formula; symmetry; system; functional; remark; result; observed
rhombohedral BeHg4S4Te; R3m; -; HSE06; without LO-TO splitting; highest optical phonon frequency at Γ 621 1/cm; -
orthorhombic Fe2NiSi; Imm2; -; HSE12; -; net magnetic moment μ 1.50 Bohr magnetons per atom; Fe2NiSi (inverse Heusler, Hg2CuTi type, F-43m): saturation moment per atom = 1.025 μB (SQUID magnetometry)
cubic CdRuNiPb; F-43m; -; r²SCAN; -; E_form 0.32 eV/atom; -
tetragonal NbZr2CN2; I4mm; at the lattice parameters of HfZr2CN2; PBEsol+DMFT; -; "maximum PM-phase persistent d-shell moment 0.105 Bohr magnetons; highest instantaneous on-site magnetic moment of the d electrons 1.624 Bohr magnetons; m*/m_band 1.067"; -